Simulation summary

Calculations on a (110) slab of NbAs (niobium monoarsenide) (I4_1md) (8.5 Å film) with PET-MAD-S 1.6+D3(BJ) (machine-learned potential) yield a surface energy of 2.36 J/m2.
Calculations on β-trigermanium tetranitride(0001) (P6_3/m) (7.8 Å film) with DFT (PBE) yield a mean distance to the nearest neighbour of 1.812 Å, a distance between the film's outermost nuclei of 6.899 Å and a shortest distance between two atoms of 1.740 Å.
Calculations on a two-dimensional crystal of ordered SnS0.5Se0.5 with DFT (PBEsol) yield an ionization potential of 4.32 eV.
With r2SCAN meta-GGA, we obtain for a (11-20)-oriented slab of Li3InGa (about 9 Å thick, with Hg for the outermost In) a computed band gap of 0.00 eV.
Calculations on a (11-20)-oriented slab of ordered Cs0.5K0.5Br (about 7 Å thick, with Tl for the outermost Cs) with DFT (PBEsol) yield an ionization potential of 5.69 eV.
Calculations on ordered MgSn0.5Ge0.5O3 (R3) with DFT (PBEsol) yield an elastic constant C33 of 298.6 GPa, an elastic constant C44 of 100.9 GPa, a Poisson's ratio (Hill average) of 0.266, a longitudinal speed of sound in a polycrystal of 7.643 km/s, a transverse speed of sound in a polycrystal of 4.314 km/s and an elastic Debye temperature of 655.2 K.
Calculations on Al substituting for Sn in SnSi3Ge4 (Amm2) (under -2% of biaxial strain in the (001) plane, 1 in 4) with DFT (PBE) yield a substitution energy of -0.20 eV.
With PBE+D3(BJ), we obtain for Ge substituting for As (site 3 of 8) in As4P (Cm) (1 in 24) a lattice constant a of 13.47 Å, a lattice constant b of 3.708 Å, a lattice constant c of 9.171 Å, a mean distance from the doped site to its 3 nearest neighbours of 2.530 Å and a change in volume per atom of -0.361 %.
With SevenNet-0 (machine-learned potential), we obtain for NbMoCN (P3m1) a shear modulus (Hill average) of 93.99 GPa, a Young's modulus (Hill average) of 257.2 GPa, an elastic constant C11 of 398.1 GPa, an elastic constant C12 of 232.5 GPa, an elastic constant C13 of 292.1 GPa and an elastic constant C33 of 613.7 GPa.
Calculations on rock-salt aluminium arsenide with PBE+D3(BJ) yield a density of states within about 0.2 eV of the Fermi level of 0.402 states/eV per atom and a mean Fermi velocity of 7.444 10⁵ m/s.
In experiments on WS2 (R3m), the ionisation energy is 5.74 eV (film, 1 layer). Calculations on a sheet of 3R-WS2 (R3m) (3 layers) with rev-vdW-DF2 (remark: doubtful) yield an ionization potential of 5.26 eV.
Calculations on the (110) surface of rock-salt SrS (Fm-3m) (16.9 Å film) with HSE06@PBE yield an ionization potential of 4.83 eV.
With DFT (PBE), we obtain for a neutral vacant sodium site in ordered K0.5Na0.5SbO3 (R3) (40-atom cell, from the pure elements) a formation energy of 4.62 eV.
As measured, PtGe (Pnma) has a band gap of 0 eV (a metal, no gap). With optB88-vdW, we obtain for MnP-type platinum monogermanide a computed band gap of 0.00 eV.
Calculations on cubic strontium difluoride(111) (Fm-3m) (16.9 Å film) with rSCAN yield a computed band gap of 7.08 eV.
Calculations on a neutral lithium interstitial in antiperovskite Na3OCl (40-atom cell, from the pure elements) with r2SCAN+D3(BJ)-ATM yield a formation energy of 2.15 eV.
With DFT-LDA, we obtain for a two-dimensional crystal of BiSb5Se3Te6 (Cm) (1 layer) an electron affinity of 4.69 eV.
Calculations on ordered Ga0.5Al0.5Sb(010) (Cm) (11.0 Å film) with DFT (PBE) yield a mean distance to the nearest neighbour of 2.780 Å, a distance between the film's outermost nuclei of 9.174 Å and a shortest distance between two atoms of 2.695 Å.
Calculations on a two-dimensional crystal of Al5GaSe3S3 with RPBE (remark: doubtful) yield an ionization potential of 5.75 eV.
With rev-vdW-DF2, we obtain for ordered NiSi0.25Ge0.75 (Pm) a density of states within about 0.4 eV of the Fermi level of 0.327 states/eV per atom.
With r2SCAN meta-GGA, we obtain for BaSrHfSnO6 (P2/m) a computed band gap of 4.23 eV.
With DFT (PBE), we obtain for a (11-20) slab of GaSe (gallium monoselenide) (P6_3/mmc) (3.8 Å film) a mean distance to the nearest neighbour of 2.643 Å, a distance between the film's outermost nuclei of 2.334 Å and a shortest distance between two atoms of 2.643 Å.
Calculations on HgZn2Te3(11-20) (P3m1) (6.6 Å film) with DFT (PBEsol) yield a mean distance to the nearest neighbour of 2.624 Å, a distance between the film's outermost nuclei of 5.080 Å and a shortest distance between two atoms of 2.576 Å.
Calculations on alpha-trititanium pentaoxide(001) (4.9 Å film) with DFT-LDA yield an electron affinity of 4.28 eV.